Task: estimate the r2SCAN result for monoclinic Mg₈Rh₂Ir (C2/m, monoclinic).
Answer: volume per atom 17.1 A^3/atom

Task: estimate the r2SCAN+U result for monoclinic PbFePuO₅ (C2/c, monoclinic).
Answer: volume per atom 15.6 A^3/atom

Q: What does r2SCAN give for Rh6Ga5 (Immm)?
A: The volume per atom is 14.1 A^3/atom.

Q: What does r2SCAN give for TcIr (P-6m2)?
A: The volume per atom is 14.1 A^3/atom.

Task: estimate the r2SCAN+U result for monoclinic Co₂CrO₅ (C2/c, monoclinic).
Answer: volume per atom 9.1 A^3/atom

Q: What does r2SCAN give for cubic ZrAgAuZn (F-43m, cubic)?
A: The volume per atom is 17.5 A^3/atom.

Task: estimate the r2SCAN result for monoclinic K₃CrRh₂Se₆ (C2/m, monoclinic).
Answer: volume per atom 23.1 A^3/atom

Task: estimate the r2SCAN+rVV10 result for rhombohedral LaYTeSe (R3m, rhombohedral).
Answer: volume per atom 28.6 A^3/atom

Task: estimate the r2SCAN+rVV10 result for triclinic C₁₈H₁₅Cl₃N₂Zn (P-1, triclinic).
Answer: volume per atom 10.6 A^3/atom

Task: estimate the r2SCAN+U result for CoFe2PaO6 (Pc).
Answer: volume per atom 11.2 A^3/atom

Q: What does r2SCAN give for tetragonal CaY₂Zn₃ (P4/mmm, tetragonal)?
A: The volume per atom is 23.2 A^3/atom.

Task: estimate the r2SCAN+rVV10 result for monoclinic Cs₂Au₂ThSe₄ (C2/m, monoclinic).
Answer: volume per atom 30.5 A^3/atom

Task: estimate the r2SCAN+rVV10 result for monoclinic Ag₂Hg₂I₃ (C2/m, monoclinic).
Answer: volume per atom 35.2 A^3/atom

Task: estimate the r2SCAN+rVV10 result for Rb3LiTl4Br8 (C2/m).
Answer: volume per atom 35.9 A^3/atom

Q: What does r2SCAN+U give for monoclinic CsLiCeBr₅ (C2/c, monoclinic)?
A: The volume per atom is 39.8 A^3/atom.

Q: What does r2SCAN+rVV10 give for orthorhombic KGdMnS₃ (Cmcm, orthorhombic)?
A: The volume per atom is 24.9 A^3/atom.

Q: What does r2SCAN give for orthorhombic CoNiRh (Imm2, orthorhombic)?
A: The volume per atom is 11.9 A^3/atom.

Q: What does r2SCAN+rVV10 give for orthorhombic Rb₂KSnBr₅ (Cmc2₁, orthorhombic)?
A: The volume per atom is 35.0 A^3/atom.

When Sr5Cd2Sb5F (Cmcm) is measured, the volume is 29.84 Å³/atom (120 K, diffraction).
Q: What does r2SCAN+rVV10 give for orthorhombic Sr₅Cd₂Sb₅F (Cmcm, orthorhombic)?
A: The volume per atom is 29.9 A^3/atom.

Q: What does r2SCAN give for MgCoIn4 (Pmma)?
A: The volume per atom is 21.2 A^3/atom.

Q: What does r2SCAN give for tetragonal WMn₃Ni₁₂ (P4/mmm, tetragonal)?
A: The volume per atom is 11.3 A^3/atom.

Task: estimate the r2SCAN result for hexagonal NbVCP (P-6m2, hexagonal).
Answer: volume per atom 12.3 A^3/atom

Experiment gives CeAuSn (P63mc) a volume of 24.89 Å³/atom (diffraction).
Task: estimate the r2SCAN result for CeAuSn (P63mc).
Answer: volume per atom 25.4 A^3/atom

Task: estimate the r2SCAN+U result for rhombohedral Li₂TiV₃O₈ (R-3m, rhombohedral).
Answer: volume per atom 10.2 A^3/atom

Task: estimate the r2SCAN result for TlYP2S6 (P21).
Answer: volume per atom 24.1 A^3/atom

Task: estimate the r2SCAN+rVV10 result for monoclinic LiTl₂YBr₆ (P2₁/c, monoclinic).
Answer: volume per atom 30.4 A^3/atom

Task: estimate the r2SCAN result for hexagonal ThGaAl (P-6m2, hexagonal).
Answer: volume per atom 22.7 A^3/atom

Task: estimate the r2SCAN result for tetragonal MgTi₂MnIr₂Al₂ (P-4m2, tetragonal).
Answer: volume per atom 14.8 A^3/atom

Task: estimate the r2SCAN result for orthorhombic SrCa₃Pb₂ (Pmc2₁, orthorhombic).
Answer: volume per atom 34.3 A^3/atom

Task: estimate the r2SCAN result for hexagonal Ca₆Sn₂P (P-62m, hexagonal).
Answer: volume per atom 29.7 A^3/atom

In the lab, Rb2GeO3 (P21/c) shows a volume of 19.72 Å³/atom (diffraction).
Q: What does r2SCAN give for monoclinic Rb₂GeO₃ (P2₁/c, monoclinic)?
A: The volume per atom is 20.0 A^3/atom.

Task: estimate the r2SCAN result for tetragonal LaMgPt₂Ga (I-4m2, tetragonal).
Answer: volume per atom 20.3 A^3/atom